| Formula | Symmetry | Functional | Result | observed |
|---|---|---|---|---|
| Cu1 Ge1 Mn1 | P4/nmm | DFT-r2SCAN | ΔH$_f$ -0.12 eV per atom | - |
| manganese(II) metavanadate (MnV$_2$O$_6$) | I4/mmm | PBE+U | volume per atom 29.5 Å³ per atom | MnV2O6 (C2/m): volume 11.39 Å³/atom (diffraction) |
| potassium tetrathioantimonate (K$_3$SbS$_4$) | I$\bar{4}$3m | DFT-PBE | ρ$_{calc}$ 2.50 g/cm3; energy above the convex hull of competing phases 8 meV atom⁻¹; E$_{coh}$ 3.09 eV per atom | - |
| Cs1 Cu2 Te4 V1 | Ama2 | DFT-PBE | ΔH$_f$ -0.45 eV per atom | - |
| Br2 Cl4 Sn3 | Amm2 | r2SCAN+rVV10 | volume per atom 27.8 Å³ per atom | - |
| Pt1 Si3 Sr1 | I4mm | r2SCAN+rVV10 | volume per atom 18.3 Å³ per atom | - |
| As1 Li3 Mn2 Sn1 | P4mm | DFT-HSE06 | net spin moment 0.00 μB/atom | - |
| Cl1 Mo1 S1 | F$\bar{4}$3m | HSEsol | calculated minimum direct band gap 1.82 eV; ρ$_{calc}$ 4.91 g/cm3; energy above the convex hull of competing phases 4 meV atom⁻¹ | - |
| Rb2AgFeCl6 | R-3m | r2SCAN+U+rVV10 | ΔH$_f$ -1.50 eV per atom | - |
| sodium manganese(III) oxide (NaMnO$_2$) | C2/c | DFT-HSE06 | calculated energy band gap 2.92 eV | - |
| F6 Mn1 Pt1 Rb2 | I4/mmm | DFT-r2SCAN | site magnetic moment (max.) 3.97 Bohr magnetons; volume magnetization μ$_{0M}$ 0.00 T; energy gain of the FM state over the most stable alternative spin configuration -18 meV per magnetic atom | - |
| Nb7 O12 Sc1 | R3 | DFT-r2SCAN | ΔH$_f$ -2.77 eV per atom | - |
| In1 Na1 Se4 Zn2 | R$\bar{3}$m | DFT-r2SCAN | ρ$_{calc}$ 5.15 g/cm3; energy above the convex hull of competing phases 26 meV atom⁻¹; E$_{coh}$ 2.97 eV per atom | - |
| S3 Sr2 Th1 | P6$_3$/mmc | r2SCAN+rVV10 | net spin moment 0.00 μB/atom | - |
| LuCu3S3 | C2/m | DFT-PBE | net spin moment 0.00 μB/atom | - |
| Ca2YRuO6 | Cmc21 | DFT-r2SCAN | ρ$_{calc}$ 4.40 g/cm3; energy above the convex hull of competing phases 168 meV atom⁻¹; E$_{coh}$ 5.73 eV per atom | - |